Within HSE06, tetragonal Ca2N2Ru (I4/mmm) (remark: doubtful: it includes the strain energy of another functional's geometry) is found to have a formation energy of -0.6 eV per atom.

Within MACE-MPA-0 (machine-learned potential), Au2AgCuIn2 (C2) (remark: without LO-TO splitting) is found to have a maximum zone-center phonon frequency (no LO-TO splitting) of 192 cm-1.

tetragonal KO4Rb2Tc (I-4) (pressure: 10 GPa) was studied in r2SCAN+D3(BJ)-ATM, where its lowest zone-center optical phonon frequency (negative if imaginary) equals 83.84 cm-1, its mean high-frequency relative permittivity equals 3.477 and its static refractive index n(0) averaged over directions equals 1.865.

KSrHgSb (F-43m) was studied in PET-MAD-S 1.6 (machine-learned potential), where its compression modulus equals 26 GPa.

Within r2SCAN, MgHg2Zn3S6 (Cm) is found to have a mean interatomic distance between zinc and its 4 nearest neighbouring atoms of 2.346 Å.

Within HSE06, tetragonal Pd3Rh (I4/mmm) (in the unit cell of RhCu3) is found to have a density of states within about 0.2 eV of the Fermi energy of 0.881 states/eV per atom and an average band velocity magnitude at EF of 4.245 10⁵ m/s.

tetragonal AlIn2Y3 (P4/mmm) was studied in rev-vdW-DF2, where its density of states within about 0.2 eV of the Fermi energy equals 0.638 states/eV per atom.

Within mBJ, cubic MgTe (magnesium telluride) (F-43m) (uniaxial [001] strain of +1.6%) is found to have a calculated lowest direct bandgap of 3.440 eV. When unstrained MgTe (F-43m) is measured, the band gap is 3.5 eV (quoted in the Experimental column of Table 1).

Within r2SCAN, monoclinic As2BaN (C2/m) is found to have a volume of 23 Å3/atom.

Within LDA, tetragonal Ag2CdPbTe4 (I-42m) (remark: without LO-TO splitting) is found to have a maximum zone-center phonon frequency (no LO-TO splitting) of 161 cm-1.

tetragonal CuIrMo6 (P4/mmm) was studied in SCAN, where its density of states within about 0.2 eV of the Fermi energy equals 0.705 states/eV per atom.

trigonal AlInN3Sc (P3m1) was studied in WC, where its electron effective mass m* equals 0.53 m_0.

Within r2SCAN, trigonal As2CaLaZn2 (P-3m1) is found to have a calculated band gap of 0.0 eV.

tetragonal AlPt (P4/nmm) was studied in PBEsol, where its R(589 nm) equals 55.55 %, its index of refraction at 589 nm equals 1.863, its imaginary part of the refractive index at 589 nm equals 2.927 and its imaginary part of the refractive index at 193 nm equals 1.884.

Within PBEsol, MgPb2Se3 (P-3m1) (-2.4% biaxial strain in the (0001) plane) is found to have a volume of 25 Å3/atom.

Within LDA, tetragonal AgC2K (P4/mmm) is found to have a calculated lowest direct bandgap of 2.362 eV.

Within PBEsol, rhombohedral Ge2NbO6Ti (R3) is found to have a density of states within about 0.2 eV of the Fermi energy of 0.464 states/eV per atom.

Within PBEsol, CsRbBi2F8 (C2) is found to have a ΘD (elastic) of 233.5 K.

Within r2SCAN, ZrV2TaN4 (P2/m) is found to have a theoretical density of 8.603 g/cm3, a mean nearest-neighbour distance of 2.155 Å, a lattice parameter a of 5.196 Å, a lattice parameter b of 3.152 Å, a c of 5.404 Å and a β (conventional cell) of 110.3 °.

monoclinic Br4K2NaRb (P2/m) ((001) biaxial strain, ε = +3%) was studied in r2SCAN, where its lowest zone-center optical phonon frequency (negative if imaginary) equals 36.92 cm-1, its mean high-frequency relative permittivity equals 2.467 and its static refractive index n(0) averaged over directions equals 1.571.

orthorhombic Hg4STe4Zn (Imm2) was studied in r2SCAN, where its theoretical density equals 7.336 g/cm3, its mean nearest-neighbour distance equals 2.718 Å, its lattice parameter a equals 4.470 Å, its lattice parameter b equals 4.512 Å, its c equals 31.65 Å and its mean Zn-site bond distance (CN = 4) equals 2.566 Å.

Within r2SCAN, Ir2CuAl4 (R-3m) (+2.25% shear strain between [1-100] and [11-20]) is found to have a density of states within about 0.2 eV of the Fermi energy of 0.234 states/eV per atom, a ΔE vs. the undeformed cell of 1.910 meV per atom and a σ_shear of 1.872 GPa.

orthorhombic AsGa3InNP2 (Pmm2) was studied in SCAN (remark: doubtful: the gap is so narrow that the bands may be crossed or inverted), where its calculated band gap equals 0.1 eV.

Within vdW-DF3-opt2, NaCl-type silver iodide is found to have a calculated band gap of 0.5 eV. In the lab, AgI (phase not stated) shows a band gap of 2.8 eV (298 K).

Within HSEsol, tetragonal AlGa2P2Sb (I-4m2) is found to have a calculated lowest direct bandgap of 1.219 eV.

Within r2SCAN, ZrN (P63/mmc) is found to have a theoretical density of 7.239 g/cm3, a mean nearest-neighbour distance of 2.295 Å, a lattice parameter a of 3.186 Å, a c of 5.492 Å and a mean Zr-site bond distance (CN = 6) of 2.295 Å. Experiment gives ZrN (Fm-3m) a density of 7290 kg/m³ (theoretical, fully dense).

B6O (R-3m) (at 2 GPa) was studied in PBEsol (remark: without LO-TO splitting), where its maximum zone-center phonon frequency (no LO-TO splitting) equals 1163 cm-1.

Within r2SCAN+SOC, trigonal AgCu (P-3m1) is found to have a volume of 15 Å3/atom.

triclinic H4In3O4Tl (P1) was studied in HSE06+D3(BJ), where its compression modulus equals 31 GPa.

monoclinic Cd3Se3TeZn (Cm) (uniaxial [100] strain of +1.5%) was studied in HSE06 (remark: without LO-TO splitting), where its maximum zone-center phonon frequency (no LO-TO splitting) equals 187 cm-1.

rhombohedral AlB2Ga2N5 (R3m) was studied in rVV10, where its calculated band gap equals 2.7 eV.

Within r2SCAN, tetragonal CdIn2Se4 (cadmium indium selenide) (I4/m) is found to have a calculated lowest direct bandgap of 1.421 eV. As measured, CdIn2Se4 (β) has a smallest direct gap of 1.49 eV (300 K, unpolarized, absorption).